Computed values

- CrSBr (Pmmn), sheet, 1 ML: rev-vdW-DF2 max. atomic spin moment m_s 2.886 μB
- LaTeCl (Pnma), neutral missing La atom (v_{La}), 24-atom simulation cell: PBEsol max. atomic spin moment m_s 0.194 μB
- CrSiTe3, sheet: r2SCAN max. atomic spin moment m_s 3.331 μB
- 2H-MnBaO3 (P63/mmc): PBE (remark: not the ground state) max. atomic spin moment m_s 2.811 μB; vs observed: ordered moment 1.31 μB (for Mn, 1.7 K, neutron powder diffraction)
- FeNaO2 (C2/m), Co at the Fe position (Co_{Fe}), 1 out of 8: r2SCAN max. atomic spin moment m_s 4.032 μB
- CoCuLaGe2(100) surface (I-4m2), t_film = 6.2 Å: PBEsol (remark: doubtful) max. atomic spin moment m_s 0.000 μB
- TiNiO2Br2 (Pmm2), sheet, 2 layers thick: LDA+U max. atomic spin moment m_s 1.610 μB
- LiC (Immm), B at the C position (B_{C}), doped at 1 in 16, biaxially strained by -1.5% in the (100) plane: PBE (remark: doubtful) max. atomic spin moment m_s 0.137 μB
- CdCl2-type NiI2 (R-3m), sheet, 4 layers thick: LDA (remark: not the ground state) max. atomic spin moment m_s 1.169 μB
- alpha-CaF2, neutral H at an interstitial site (H_{i}), 24-atom simulation cell: r2SCAN (remark: doubtful) max. atomic spin moment m_s 0.737 μB
- NbVO4(110) surface (I41md), t_film = 7.0 Å: HSE06 max. atomic spin moment m_s 1.485 μB
- Sc2Y3AlN6 (P2/m), neutral Y vacancy (site 1 of 2), 24-atom cell: PBE max. atomic spin moment m_s 0.118 μB
- InBiSe3, Ca at the In position (Ca_{In}) in a sheet, at an equibiaxial in-plane strain of -0.8%, 1 of every 7 replaced: r2SCAN max. atomic spin moment m_s 0.057 μB
- CrNaO2 (C2/m): r2SCAN max. atomic spin moment m_s 2.816 μB
- Tl4GeSnF12 (P-3m1), neutral F vacancy (next to 1 Sn), 36-atom cell: LDA (remark: doubtful) max. atomic spin moment m_s 0.094 μB
- half-Heusler NiMnSb (F-43m), (110) surface, 6.3 Å film: PBE max. atomic spin moment m_s 3.830 μB
- 1T-MnLi2O2(0001) surface, t_film = 20.9 Å: PW91 max. atomic spin moment m_s 4.520 μB
- Nb3Ga3N8 (Pm), Zn at the Ga position (Zn_{Ga}) (site 2 of 3), 1 out of 6: PBE max. atomic spin moment m_s 0.108 μB
- TiKPBr(11-20) surface (R3m), t_film = 3.8 Å: LDA max. atomic spin moment m_s 1.095 μB
- Cr2VO6 (P42/mnm): rSCAN max. atomic spin moment m_s 2.395 μB
- MoVS2Te2 (P-6m2), As at the S position (As_{S}), 25% As-doped: PBE+D3(BJ) max. atomic spin moment m_s 0.595 μB
- TaCrO4(100) surface (Cmmm), t_film = 6.5 Å: PBE max. atomic spin moment m_s 2.103 μB
- thortveitite-type Mg2As2O7, neutral O self-interstitial (O_{i}), 33-atom simulation cell: r2SCAN (remark: doubtful) max. atomic spin moment m_s 1.130 μB
- CoTi(110) surface (Pm-3m), t_film = 12.5 Å: LDA max. atomic spin moment m_s 0.002 μB
- Sr2NiWO6 (I4/m), (100) surface, 11.2 Å film: HSE06 (remark: not the ground state) max. atomic spin moment m_s 1.686 μB
- V2TaNbO8 (Pmm2): HSE03 max. atomic spin moment m_s 1.779 μB
- cubic TiSrO3 (Pm-3m), neutral Ti-on-Sr antisite defect (Ti_{Sr}), 40-atom simulation cell: RPBE max. atomic spin moment m_s 1.381 μB
- GaTe, neutral Ga-on-Te antisite defect (Ga_{Te}) in a sheet, 36-atom simulation cell: HSEsol max. atomic spin moment m_s 0.148 μB
- tolbachite (CuCl2) (C2/m), sheet, 2 layers thick: r2SCAN+D3(BJ) max. atomic spin moment m_s 0.564 μB
- AlN, neutral missing Al atom (v_{Al}), 36-atom simulation cell: r2SCAN (remark: doubtful) max. atomic spin moment m_s 0.470 μB
- EuB6 (Pm-3m): PBEsol max. atomic spin moment m_s 6.646 μB
- TiN(11-20) surface (P-6m2), t_film = 7.2 Å: PBEsol (remark: doubtful) max. atomic spin moment m_s 0.200 μB